Computed values

vacancy-ordered double perovskite Rb2SnBr6 in Fm-3m by DD-r2SCANH with spin-orbit coupling → calculated energy gap 3.4 eV
KAgSe in P4/nmm, no. 129 by HSE06 hybrid DFT → calculated energy gap 1.4 eV
TlAuF₄ in P4/mbm, no. 127, start: r²SCAN by GW (G0W0 from r2SCAN) → calculated energy gap 4.2 eV
Cu₅AlS₄ in P-42m, no. 111 by r2SCAN meta-GGA → calculated energy gap 0.6 eV
CeIr₃B in Pm-3m, no. 221 by DFT (PBE) → calculated energy gap 0.0 eV
chalcopyrite MgSiN₂ by HSE06 hybrid DFT → calculated energy gap 4.8 eV; vs lab value: MgSiN2 (Pna21): band gap = 5.6 eV (X-ray emission and absorption)
Cu₄Au₂O₇ in C2, no. 5 by HSE06 hybrid DFT → calculated energy gap 0.4 eV
K2Cu2TiSe4 in P222 by HSE06 hybrid DFT → calculated energy gap 1.8 eV
La₂PdTe₃ in R3m, no. 160, nonmagnetic calculation by DFT (PBE) → calculated energy gap 0.7 eV
KBaPtAs in Pnma, no. 62 by HSE06 hybrid DFT → calculated energy gap 0.0 eV
KNaAl₂S₄ in P2₁, no. 4 by HSE06 hybrid DFT → calculated energy gap 4.7 eV
Ba₃LaTa₃O₁₂ in R3m, no. 160 by HSE06 hybrid DFT → calculated energy gap 4.8 eV
Li₂Au₂I₅Br₃ in P1, no. 1, nonmagnetic calculation by r2SCAN+rVV10 → calculated energy gap 0.8 eV
NaLaS₂ in I4₁/amd, no. 141 by HSE06 hybrid DFT → calculated energy gap 3.3 eV
K₂AuInSb₂ in Pmm2, no. 25 by HSEsol → calculated energy gap 0.0 eV
K₅As₂ in R-3m, no. 166 by r2SCAN+rVV10 → calculated energy gap 0.2 eV
InGaTe₅ in I-4, no. 82 by HSE06 hybrid DFT → calculated energy gap 1.5 eV
Ag₂MgO₄ in I4₁/a, no. 88 by HSE06 hybrid DFT → calculated energy gap 2.4 eV
Zr₃N₂Se₂I₂ in P-3m1, no. 164 by HSE06 hybrid DFT → calculated energy gap 0.8 eV
GeS2 in I-42d by r2SCANh → calculated energy gap 3.7 eV; vs lab value: GeS2 (phase not stated): band gap = 3.4 eV
GaO in P6₃/mmc, no. 194 by r2SCAN+rVV10 → calculated energy gap 1.5 eV
Zn3N2 in Pn-3m by HSE06 hybrid DFT → calculated energy gap 0.1 eV; vs lab value: Zn3N2 (cubic, Ia-3): band gap = 1.23 eV (film)
Ra₄SrO₅ in R-3m, no. 166 by HSE06 hybrid DFT → calculated energy gap 3.2 eV
WSBr in F-43m, no. 216 by r2SCAN+D4 → calculated energy gap 1.3 eV